First-principles data

DFT (PBE) run on Ga8P7As (R3), +2% biaxial strain in the (0001) plane, other dimensions held (remark: doubtful: the gap is so narrow that the bands may be crossed or inverted) finished: computed Eg = 0.09 eV
DFT (PBEsol) run on rhombohedral TiSi3C4 (R3m, rhombohedral) finished: elastic stiffness c13 = 83.54 GPa, elastic stiffness c33 = 453.9 GPa, elastic stiffness c44 = 33.09 GPa, isotropic Poisson ratio (VRH) = 0.315
DFT (PBEsol) run on monoclinic CdSnSi2O7 (C2, monoclinic), +0.75% equibiaxial strain in (001) finished: harmonic average of the effective mass of holes over crystal directions = 2.027 m₀
hybrid DFT (HSE06) run on O3-NaRhO2 (R-3m, rhombohedral), (0001) plane strained biaxially by +1.5%, remaining dimensions unchanged finished: computed smallest valence-to-conduction band gap at the same k-point = 3.443 eV [experiment: unstrained NaRhO2 (R-3m): band gap 1.8 eV (298 K, UV-vis diffuse reflectance)]
MACE-MPA-0 (machine-learned potential) run on monoclinic GeSi11 (Cm, monoclinic) finished: heat of formation = 0.00 eV per atom
DFT (PBEsol) run on In (Im-3m), -1% uniaxial strain along [111] finished: atomic volume = 26.0 Å³ per atom [experiment: unstrained In (I4/mmm): volume 25.49 Å³/atom (diffraction)]
PET-OMat-S (machine-learned potential) run on rhombohedral Pb3Zn2S3Se2 (R3m, rhombohedral) finished: frequency of the lowest Γ-point optical mode (negative values denote imaginary frequencies) = -37.17 cm⁻¹
DFT (PBE) run on orthorhombic ordered Ge0.5Si0.5O2 (C2221, orthorhombic) finished: atomic volume = 15.3 Å³ per atom
DFT (PBE) run on rhombohedral ordered InCl0.5Br0.5 (R-3m, rhombohedral) (remark: doubtful) finished: average electronic part of the relative permittivity = 6.526, n_avg (long-wavelength limit, mean over directions) = 2.554
PET-OMat-S (machine-learned potential) run on orthorhombic lead metavanadate (PbV2O6) (Pnma, orthorhombic), +1.2% [001]/[010] shear strain finished: strain energy = 0.244 meV/atom, shear stress σs = 0.499 GPa
DFT (PBEsol) run on tetragonal PdPb2 (I4/mcm, tetragonal) finished: a = 6.880 Å, unit-cell parameter c = 5.808 Å, ρ_calc = 12.58 g/cm³, average distance from each atom to its closest neighbor = 2.940 Å [experiment: a = 6.859, c = 5.838 Å]
DFT-LDA run on FeCr2Se4 (C2/m) finished: atomic volume = 14.9 Å³ per atom
DFT (PBE) run on tetragonal Fe2Pt3Ni3 (P4mm, tetragonal) finished: density of electronic states g(E) within roughly 0.2 eV on either side of the Fermi level = 0.836 states/eV per atom, spin polarization ratio near the Fermi energy = -55.35 %, largest local spin magnetic moment μ_spin = 3.063 μ_B
PBE0 run on greenockite (cadmium sulfide), uniaxial [11-20] strain of -2.4% finished: computed smallest valence-to-conduction band gap at the same k-point = 2.654 eV [experiment: unstrained CdS (P63mc): band gap 2.5 eV]
rVV10 run on 4H-PbI2 (P63mc) finished: atomic volume = 42.8 Å³ per atom [experiment: volume 41.84 Å³/atom (diffraction)]
r2SCAN+D3(BJ) run on monoclinic H4SnN2F2 (C2/m, monoclinic) finished: atomic volume = 9.2 Å³ per atom [experiment: volume 9.46 Å³/atom (293 K, diffraction)]
DFT-LDA run on monoclinic ordered In0.25Ga0.375Sc0.375N (Pm, monoclinic) finished: harmonic average of the effective mass of holes over crystal directions = 0.802 m₀
DFT-LDA run on ilmenite-type MgGeO3 (R-3) finished: harmonic average of the effective mass of holes over crystal directions = 1.905 m₀
DFT (PBEsol) run on tetragonal Sr2ZrRuO6 (P4/mmm, tetragonal) (remark: not the ground state; doubtful) finished: largest local spin magnetic moment μ_spin = 0.577 μ_B
DFT (PBE) run on Ge4WSiO8 (P2/m) finished: density of electronic states g(E) within roughly 0.4 eV on either side of the Fermi level = 0.178 states/eV per atom
DFT (PBEsol) run on wurtzite GaSb (P63mc) finished: ρ_calc = 5.569 g/cm³, average distance from each atom to its closest neighbor = 2.644 Å, a = 4.308 Å, unit-cell parameter c = 7.105 Å, Sb-site bond length averaged over the 4 nearest neighbours = 2.647 Å [experiment: GaSb (F-43m): density 5.6137 g/cm³ (single crystal, 298 K)]
DFT (r2SCAN) run on orthorhombic ordered Cd0.5Zn0.5S0.5Se0.5 (Pmm2, orthorhombic), uniaxial [010] strain of +1.2% finished: electron effective mass m* = 0.14 m₀
DFT (PBEsol) run on rhombohedral TlAlSSe (R3m, rhombohedral), +0.75% equibiaxial strain in (0001) finished: atomic volume = 22.0 Å³ per atom
PBE0@PBE run on wurtzite aluminum phosphide finished: computed Eg = 3.34 eV [experiment: AlP (zincblende, F-43m): band gap 2.41 eV (298 K, indirect)]
Stillinger-Weber (force field) run on monoclinic Cd5ZnS5Se (P2, monoclinic), uniaxial [001] strain of -1.5% finished: atomic volume = 24.2 Å³ per atom
DFT (PBE) run on tetragonal Cs2PbSnCl6 (P4/m, tetragonal) finished: computed Eg = 1.66 eV
PET-MAD-S 1.6 (machine-learned potential) run on cubic Mg3NH3 (Pm-3m, cubic) finished: heat of formation = -0.54 eV per atom
RPBE run on hexagonal AgCu2Co (P-6m2, hexagonal) finished: computed Eg = 0.00 eV
PET-OMat-S (machine-learned potential) run on hexagonal HfMoN2 (P-6, hexagonal) finished: heat of formation = -1.05 eV per atom
PET-OMAD-S (machine-learned potential) run on wurtzite BP (P63mc) finished: heat of formation = -0.43 eV per atom [experiment: BP (F-43m): formation enthalpy -115.5 kJ/mol (298 K, fluorine combustion calorimetry)]
DFT (PBE) run on MgZn2-type W2Ni3Si finished: heat of formation = -0.29 eV per atom
rVV10 run on hexagonal ordered GaTe0.5Se0.5 (P-6m2, hexagonal), 4 GPa (remark: without LO-TO splitting) finished: top zone-centre optical mode = 297 cm⁻¹